DFT results

Compound, Symmetry, Case, Method, Remark, Average volume per atom [Å³ per atom], experimental value
chalcopyrite CuGaTe2, I-42d, +1.5% uniaxial strain along [110], r2SCAN meta-GGA, -, 27.5, -
LaYP2, P4/mmm, -, mBEEF, -, 25.5, -
ZnCsAs, "P-6m2, No. 187", -, GGA-PBEsol, -, 29.8, -
InNiPt2, "P4/mmm, No. 123", -, r2SCAN meta-GGA, -, 15.2, -
ordered Hf0.2Ti0.8S2, "C2/m, No. 12", -, r2SCAN+rVV10, -, 19.9, -
Ru4NbMoTi2, "P4/mmm, No. 123", -, HSE06 hybrid DFT, -, 14.6, -
gallium(III) nitride, "R3m, No. 160", -, GGA-PBEsol, -, 11.4, GaN (P63mc): volume = 11.52 Å³/atom (diffraction)
La4PAsSb2, "P2/m, No. 10", -, DFT-LDA, -, 29.9, -
BaGd2O3, C2/m, -, HISS, -, 16.3, -
GeSiO4, Cmmm, +2% biaxial strain in the (001) plane, PET-MAD-S 1.6 (machine-learned potential), -, 8.8, -
PbLaCsF6, "P3, No. 143", -, HSE06 hybrid DFT, -, 17.4, -
InAl4P5, R3m, +0.5% biaxial strain in the (0001) plane, PET-OMAD-S (machine-learned potential), -, 21.5, -
Al2SrTe4, "I422, No. 97", -, r2SCAN meta-GGA, -, 33.9, -
Zn5Sr, "P6/mmm, No. 191", -, HSE06 hybrid DFT, -, 19.1, Zn5Sr (Pnma): volume = 19.59 Å³/atom (diffraction)
CaC2N2SeS, "P-1, No. 2", -, r2SCAN meta-GGA, doubtful: it relaxed to a cell whose proportions differ from the given one's by over 8%, 18.2, -
Zn2SnCdTe4, "I-4, No. 82", +0.75% uniaxial strain along [001], r2SCANh, -, 34.0, -